NiB₂O₄ (space group C2/c), moments aligned ↑↑↓↓ / HSE06 / computed electronic band gap: 5.22 eV
CrFCl2 (space group Immm), +2% biaxial strain in the (001) plane / HSE06 / computed electronic band gap: 3.27 eV
RaMoF₆ (space group R-3m) / mBJ (remark: doubtful: the run may have ended in a false, metastable or unconverged electronic or spin state) / computed electronic band gap: 0.00 eV
V₂MoGe₂ (space group P4/mbm) / LDA / computed electronic band gap: 0.00 eV
Cs₂AgCuBr₆ (space group I4/mmm) / HSE06 (remark: doubtful) / computed electronic band gap: 0.39 eV
DyCuPb (space group P4/nmm) / HSE06 / computed electronic band gap: 0.00 eV
Ba₅Hf₄Se₁₃ (space group I4/mmm) / r²SCAN / computed electronic band gap: 0.54 eV
KGaBr₆ (space group P1), uniaxial [001] strain of -2% / HSE06 / computed electronic band gap: 3.37 eV
Ag₂HgSnSTe₃ (space group Cm), -0.8% (010) biaxial strain / HSE06 / computed electronic band gap: 0.44 eV
NaAgTa₂N₄ (space group P1) / GGA-PBEsol (remark: doubtful: it relaxed to a cell whose proportions differ from the given one's by over 8%) / computed electronic band gap: 1.41 eV
C10H16N2O2 (space group P-1), at 0.5 GPa / GW (G0W0 from PBEsol) / computed electronic band gap: 5.22 eV
ordered ZrS₀.₈Se₁.₂ (space group C2/m) / HSE06+D3(BJ) / computed electronic band gap: 1.22 eV
YBO₂Se (space group Cmc2₁), +2.4% strain along [010], no Poisson relaxation / WC / computed electronic band gap: 2.38 eV; vs expt.: unstrained YBO2Se (Cmc21): band gap = 3.45 eV (optical)
TlCu₂InCl₆ (space group R-3), uniaxial [11-20] strain of -1.5% / HSE06 / computed electronic band gap: 2.89 eV
CaCuAs (space group P-62m) / HSE06 / computed electronic band gap: 0.25 eV
C20H10I8O4 (space group P-1) / r2SCAN+D3(BJ) / computed electronic band gap: 2.07 eV
ordered CdSe₀.₂Te₀.₈ (space group I-4) / r²SCAN / computed electronic band gap: 1.09 eV; vs expt.: CdSe0.2Te0.8 (alloy, F-43m): band gap = 1.43 eV (photoluminescence)
Ca₂Cu₂ZnO₂S₂ (space group I4/mmm), +1.5% (100) biaxial strain / HSE06 / computed electronic band gap: 2.15 eV
MnFe2Si (space group P4/mmm), spins up-up-down / LDA / computed electronic band gap: 0.00 eV
VSn₂PtSe₈ (space group P3m1), uniaxial [0001] strain of +1.6% / LDA / computed electronic band gap: 0.00 eV
CS14 (space group R-3m), +3% biaxial strain in the (0001) plane, other dimensions held / M06-2X / computed electronic band gap: 5.98 eV
ordered Bi₂S₀.₅Te₂.₅ (space group Cm) / LDA / computed electronic band gap: 0.42 eV
GeSe2 (space group P41212) / mBJ / computed electronic band gap: 1.78 eV; vs expt.: GeSe2 (amorphous): optical gap = 2.1 eV (298 K)
CdGa₄Se₇ (space group C2/c) / GW (G0W0 from r2SCAN) / computed electronic band gap: 1.03 eV